Computed values

MnPd2Li (110) (Fm-3m), d_slab = 8.5 Å by SevenNet-0 (machine-learned potential) -> surface energy 1.0 J/m²
Ni2CuAl (110) (Pmm2), d_slab = 6.2 Å by PBE -> calculated band gap 0.0 eV
Li2CaSi (110) (P4/mmm), d_slab = 5.0 Å by PBEsol+D3(BJ) -> work function 3.0 eV
Pt4S3Se3Te2 (Pm) by PBE (remark: doubtful: it includes the strain energy of another functional's geometry) -> formation energy -0.3 eV per atom
TaNb2N5 (Cmc21) by PBE (remark: doubtful: it includes the strain energy of another functional's geometry) -> formation energy -0.9 eV per atom
WGeSi (001) (Cmcm), d_slab = 11.5 Å by LDA -> mean distance to the nearest neighbour 2.543 Å, distance between the film's outermost nuclei 9.631 Å, shortest distance between two atoms 2.487 Å
ScHgGaO4 (11-20) (R3m), d_slab = 8.3 Å by LDA -> electron affinity 4.9 eV
Na6I5Cl (C2/m) by PBEsol -> hole mass (harmonic mean over directions) 0.832 m_e, energy of mixing from NaCl and NaI in the Fm-3m structure 16.00 meV/atom
MgZn2O3 (010) (Imm2), d_slab = 4.9 Å by PBE -> mean distance to the nearest neighbour 1.899 Å, distance between the film's outermost nuclei 3.187 Å, shortest distance between two atoms 1.869 Å
KNi2Se2 (I4/mmm), (100) surface, 7.8 Å film by PBEsol -> calculated band gap 0.0 eV [lab value: bulk KNi2Se2 (I4/mmm): band gap 0 eV (metallic, no gap)]
AgCu2Sn (Pmn21) by PBEsol -> formation energy 0.0 eV per atom
Sc4AlGaN6 (C2/m), (010) surface, 13.8 Å film by vdW-DF-cx -> calculated band gap 0.6 eV
Cr2SOBr2, sheet by PBEsol -> lattice constant a 3.348 Å, lattice constant b 4.408 Å, mean distance to the nearest neighbour 2.268 Å, height between the outermost atoms 5.452 Å, mean distance from S to its 4 nearest neighbours 2.248 Å, mean distance from O to its 4 nearest neighbours 2.178 Å
K2NiF4-type Ba2PbO4 (001), d_slab = 6.6 Å by optB88-vdW (remark: doubtful: it includes the strain energy of another functional's geometry) -> surface energy 0.8 J/m²
MgZnF4 (Cmmm), neutral H interstitial, under -2% of biaxial strain in the (001) plane ({001} on the underlying tetragonal axes), 24-atom cell, from the pure elements by PBE -> formation energy 3.0 eV
NbVO5 (100) (Pmn21), d_slab = 9.3 Å by PBE -> ionization potential 6.7 eV
Ti2CN (R-3m), (10-10) surface, 3.5 Å film by PBE -> work function 3.2 eV
Bi4Sb2STe8 (C2/m) by r2SCAN (remark: doubtful: it includes the strain energy of another functional's geometry) -> formation energy -0.2 eV per atom
NbW3Se8 (Pmm2) by GFN1-xTB (tight binding) -> bulk modulus 54 GPa
elpasolite Cs2NaInF6, Li-for-Na substitution, 1 out of 4 by SevenNet-0 (machine-learned potential) -> substitution energy 0.2 eV
GeSb2Se4 (R3m), S substituting for Se (next to 6 Sb), 1 in 16 by rev-vdW-DF2 -> calculated widest gap near the Fermi level 0.249 eV, calculated gap between filled and empty levels 0.249 eV
HfZrN2 (P-3m1), neutral N-site vacancy (next to 3 Hf and 3 Zr), 32 atoms/cell by r2SCAN -> mean outward shift of the defect site's first shell of neighbours 0.035 Å, largest shift of a host atom 0.059 Å
Hf3P2SeS2 (Amm2) by PET-OMat-S (machine-learned potential) -> formation energy -1.0 eV per atom
Hf2ZrTiO8 (Pm), neutral O-site vacancy (next to 3 Hf and 1 Zr), 24 atoms/cell by PBEsol -> mean outward shift of the defect site's first shell of neighbours 0.008 Å, largest shift of a host atom 0.084 Å